First-principles data

Co2Mn2N [P4/mmm], biaxial ε∥ = -2%, (110) plane
functional: WC
magnetic moment per atom: 1.07 μB/atom

InGa2N3 [I-4m2], -1% uniaxial strain along [001]
functional: PET-OMat-S (machine-learned potential)
lowest zone-centre optic mode frequency (negative when imaginary): 125.1 cm⁻¹

FeNi [P4/mmm], shear strain of +6.75% between the [001] and [110] directions
functional: DFT-PBE
magnetic moment per atom: 1.55 μB/atom
measured: unstrained Fe0.5Ni0.5 (alloy, Fm-3m): saturation moment per atom = 1.56 μB (single crystal, 300 K, disordered, volume magnetization)

Ti3SiSe8 [C2/m], biaxial ε∥ = -1.6%, (100) plane
functional: PET-OMat-S (machine-learned potential)
atomic volume: 21.4 Å3/atom

nantokite (CuCl)
functional: DFT-PBEsol
atomic volume: 18.6 Å3/atom
measured: volume = 19.90 Å³/atom (diffraction)

Bi4AlIn3 [P3m1]
functional: DFT-PBEsol
remark: doubtful
shear modulus (VRH average): 15.17 GPa
Young's modulus (Voigt–Reuss–Hill average): 40.08 GPa
elastic constant C11: 58.00 GPa
elastic constant C12: 30.08 GPa
elastic constant C13: 22.56 GPa
elastic constant C33: 69.43 GPa

AlSbO4 [P3121]
functional: DFT-HSE06
theoretical energy gap: 4.42 eV

BiPb2ScO6 [Fm-3m], at the lattice parameters of ScPb2TaO6
functional: HSEsol
remark: doubtful: the step to a band edge, which was taken from another method's bands, may not hold here
theoretical direct gap Eg,dir: 3.923 eV